First-principles data

formula, symmetry, theory, net moment [μB per atom], expt.
monoclinic GaCr3Se5, "C2/m, No. 12", r²SCAN, 1.00, -
triclinic Ca2CrF8, "P-1, No. 2", r2SCAN+U, 0.18, -
Ba2CuMoO6, I4/mmm, r2SCAN+U, 0.00, -
Eu2CuO4, I4/mmm, r2SCAN+U, 0.00, -
trigonal EuCrOsO6, "P-31c, No. 163", r²SCAN, 1.22, -
monoclinic K3CuZn2F9, "C2/m, No. 12", r²SCAN, 0.00, -
monoclinic Y6C3S, "P21/m, No. 11", r²SCAN, 0.01, -
Cu3Fe(PO4)4, Pm, r2SCAN+U, 0.23, -
monoclinic CrV2Te3Se, "Cm, No. 8", r²SCAN, 1.14, -
monoclinic Co2(CO3)Cl2, "P21/m, No. 11", r2SCAN+U+rVV10, 0.00, -
RbCoRhCl6, C2, r2SCAN+U+rVV10, 0.33, -
Fe2AlB2 MAB phase, -, r²SCAN, 0.60, "saturation moment per atom = 0.5 μB (orthorhombic AlFe2B2 type, powder, SQUID magnetometry)"
tetragonal RaYCuCoO5, "P4/nmm, No. 129", r2SCAN+U, 0.00, -
monoclinic La11Co4Ge6, "C2/m, No. 12", r²SCAN, 0.09, -
trigonal RbPuSnCl6, "P312, No. 149", r2SCAN+rVV10, 0.56, -
Cr2CoGe, F-43m, r²SCAN, 0.26, -
orthorhombic YNiHf2N4, "Cmcm, No. 63", r²SCAN, 0.00, -
MnMoS4, P-6m2, r2SCAN+rVV10, 0.00, -
orthorhombic BaFe(PO4)(OH), "P212121, No. 19", r2SCAN+U, 0.00, -
monoclinic PbGa2UBr8, "P2/m, No. 10", r2SCAN+U, 0.17, -
orthorhombic ScFeZn, "Imma, No. 74", r²SCAN, 0.00, -
tetragonal ScCoNiSi2, "I-4m2, No. 119", r²SCAN, 0.23, -
tetragonal BaEuCu2Te2F2, "P4mm, No. 99", r²SCAN, 0.00, -
tetragonal K2TlCuCl6, "I4/m, No. 87", r2SCAN+rVV10, 0.01, -